DFT results

According to DFT (PBEsol), orthorhombic InAgAsCl [#24] (-1% biaxial strain in the (001) plane) has a mean atomic volume of 27.0 Å^3/atom. At the DFT (PBEsol) level, MgGeN2 [P21/c] (+1% biaxial strain in the (010) plane) shows a mean atomic volume of 12.6 Å^3/atom. At the DFT (PBEsol) level, trigonal Al2GaInP4 [#156] shows a mean atomic volume of 21.5 Å^3/atom. According to PET-MAD-S 1.6 (machine-learned potential), orthorhombic GeAs2S2Te2 [#44] has a mean atomic volume of 25.3 Å^3/atom. At the revPBE level, δ-SnAu shows a mean atomic volume of 24.4 Å^3/atom. In experiments on SnAu (P63/mmc), the volume is 22.35 Å³/atom (diffraction). At the revPBE level, orthorhombic Ta3CN2 [#44] (+3% biaxial strain in the (001) plane) shows a mean atomic volume of 12.4 Å^3/atom. According to vdW-DF-C09, monoclinic BiSbTe4 [#12] has a mean atomic volume of 32.4 Å^3/atom. According to MACE-MPA-0 (machine-learned potential), rhombohedral TaHfC2 [#166] (-1.5% biaxial strain in the (0001) plane) has a mean atomic volume of 11.5 Å^3/atom.